Calculated properties

Q: What does GGA-PBEsol give for La$_4$Y$_2$O$_9$ [C2/m, no. 12] ((001) in-plane biaxial strain of -2.25%)?
A: The mean electron mass is 1.18 m_e.

Q: What does GGA-PBEsol give for W$_3$VO$_8$ [C2/m, no. 12] (using the Ti$_3$VO$_8$ cell parameters)?
A: The mean distance to the nearest neighbour is 1.901 Å and the mean distance from the W site to its 6 nearest neighbours is 1.963 Å.

Task: estimate the GGA-PBEsol result for NbZr3O8 [P-4m2] (at 3 GPa).
Answer: lattice constant a 3.559 Å, lattice constant c 10.16 Å, density 6.380 g/cm³, mean distance to the nearest neighbour 2.067 Å, shortest distance from O to its first shell of neighbours 2.044 Å and longest distance from O to its first shell of neighbours 2.574 Å

Task: estimate the r²SCAN result for Sr4Y2Ni2O9 [Fmmm].
Answer: largest spin moment on one atom 1.420 μB

In the lab, unstrained InSe (rhombohedral, R3m) shows a density of 5.59 g/cm³.
Task: estimate the PBE+D3(BJ) result for monoclinic InSe [C2/m] (+1.2% biaxial strain in the (001) plane).
Answer: lattice constant a 12.04 Å, lattice constant b 4.190 Å, lattice constant c 4.393 Å, density 6.221 g/cm³, mean distance to the nearest neighbour 2.692 Å and shortest distance from In to its first shell of neighbours 2.692 Å

Q: What does GGA-PBEsol give for MoPt2-type VPt$_2$ (remark: without LO-TO splitting)?
A: The top optical phonon is 233 cm-1.

Task: estimate the LDA result for ScTaO4 [P-4m2] (at 3 GPa).
Answer: theoretical smallest direct gap 2.908 eV

Task: estimate the r²SCAN result for HfTa2Nb2C5 [R3m].
Answer: volume 11.4 Å³/atom

Task: estimate the vdW-DF-cx result for SnGeO$_2$ [P4/nmm, no. 129].
Answer: theoretical band gap 0.75 eV

Q: What does LDA give for Sr$_2$HfZrO$_6$ [I4/m, no. 87]?
A: The volume is 13.2 Å³/atom.

Task: estimate the GGA-PBEsol result for thiospinel CuTi2S4 [Fd-3m] (+2% biaxial strain in the (001) plane) (remark: doubtful).
Answer: density of states within about 0.4 eV of the Fermi level 0.480 states/eV per atom

Task: estimate the PET-MAD-S 1.6+D3(BJ) (machine-learned potential) result for CsRbMg$_2$I$_6$ [P$\bar{6}$m2, no. 187].
Answer: energy of formation -1.69 eV/atom

When As (R-3m) is measured, the volume is 21.52 Å³/atom (299 K, diffraction).
Task: estimate the LDA result for As (arsenic) [Im$\bar{3}$m, no. 229].
Answer: volume 17.9 Å³/atom

Measurements on Cs2SnGeI6 (alloy, R3m) find a band gap of 1.5 eV (film, optical absorption).
Q: What does HSE06@PBE give for Cs2SnGeI6 [P4/m] (-1% uniaxial strain along [100])?
A: The theoretical band gap is 0.65 eV.

Task: estimate the SevenNet-l3i5+D3(BJ) (machine-learned potential) result for In$_2$AlP$_3$ [P3m1, no. 156].
Answer: bulk modulus 63 GPa

Q: What does rev-vdW-DF2 give for Sn$_2$WMoSe$_8$ [Imm2, no. 44] (ε_[001] = -1.2%, uniaxial)?
A: The volume is 22.9 Å³/atom.

Q: What does PET-OMAD-S (machine-learned potential) give for SnCd$_4$SeTe$_4$ [R3m, no. 160]?
A: The shear modulus (Hill average) is 22.32 GPa, the Young's modulus (Hill average) is 58.69 GPa, the Poisson's ratio (Hill average) is 0.315, the longitudinal speed of sound in a polycrystal is 3.385 km/s, the transverse speed of sound in a polycrystal is 1.760 km/s and the elastic Debye temperature is 196.2 K.

Q: What does r²SCAN give for In$_2$Ga$_2$AlP$_5$ [C222, no. 21]?
A: The hole mass (harmonic mean over directions) is 0.248 m_e and the energy relative to the Imm2 order is 0.398 meV/atom.

Q: What does r²SCAN give for Si2GeSn [Pm]?
A: The lowest optical phonon at the zone centre (negative if imaginary) is 46.78 cm⁻¹.

Task: estimate the MACE-MPA-0 (machine-learned potential) result for Ba$_2$RuTaO$_6$ [Fm$\bar{3}$m, no. 225].
Answer: bulk modulus 162 GPa

Task: estimate the HSE03 result for Gd$_2$RuMnO$_6$ [Fm$\bar{3}$m, no. 225].
Answer: largest spin moment on one atom 6.963 μB

In experiments on unstrained Li (R-3m), the band gap is 0 eV (a metal, no gap).
Q: What does AM05 give for 9R elemental lithium (ε_[0001] = +1%, uniaxial)?
A: The theoretical band gap is 0.00 eV.

Q: What does PET-OMat-S (machine-learned potential) give for Y$_2$ZnP$_2$Br$_2$ [R3m, no. 160]?
A: The shear modulus (Hill average) is 11.31 GPa, the Young's modulus (Hill average) is 30.59 GPa, the elastic constant C11 is 61.22 GPa, the elastic constant C12 is 41.87 GPa, the elastic constant C13 is 18.76 GPa and the elastic constant C33 is 43.48 GPa.

Task: estimate the GGA-PBE result for SnSi$_5$C$_6$ [Cm, no. 8] (under biaxial strain of +2.4% in the (001) plane, other dimensions fixed) (remark: doubtful).
Answer: mean electron mass 0.29 m_e

Task: estimate the PET-MAD-S 1.6 (machine-learned potential) result for Ge$_2$Pb$_5$C [Pm, no. 6] (remark: doubtful: it relaxed to a cell whose proportions differ from the given one's by over 8%).
Answer: energy of formation 0.50 eV/atom

Task: estimate the PET-OMat-S+D3(BJ) (machine-learned potential) result for chalcopyrite copper indium selenide [I$\bar{4}$2d, no. 122] ((001) in-plane biaxial strain of -0.5%).
Answer: energy relative to the unstrained cell 0.186 meV/atom and mean in-plane stress, positive in tension -0.256 GPa

Q: What does GGA-PBEsol give for zinc-blende aluminum monophosphide ((111) in-plane biaxial strain of +0.8%)?
A: The volume is 20.8 Å³/atom.

Q: What does MACE-MPA-0 (machine-learned potential) give for SrB$_6$ (strontium boride) [Pm$\bar{3}$m, no. 221]?
A: The shear modulus (Hill average) is 90.87 GPa, the Young's modulus (Hill average) is 229.2 GPa, the elastic constant C11 is 364.3 GPa, the elastic constant C12 is 57.72 GPa and the elastic constant C44 is 63.13 GPa.

Task: estimate the PET-MAD-S 1.6 (machine-learned potential) result for B2 BeNi ((001) in-plane biaxial strain of +0.8%).
Answer: lowest optical phonon at the zone centre (negative if imaginary) 486.0 cm⁻¹

Task: estimate the GGA-PBEsol result for wurtzite MgTe [P63mc] (+2% uniaxial strain along [1-100]).
Answer: mean transverse strain -0.712 %

Task: estimate the GGA-PBEsol result for HfZr$_3$O$_8$ [Amm2, no. 38] (under biaxial strain of +3% in the (010) plane, other dimensions fixed).
Answer: mean distance to the nearest neighbour 2.068 Å, shortest distance from Zr to its first shell of neighbours 2.059 Å and longest distance from Zr to its first shell of neighbours 2.097 Å

Task: estimate the GGA-PBE result for LuIn$_3$O$_6$ [Cm, no. 8].
Answer: hole mass (harmonic mean over directions) 3.140 m_e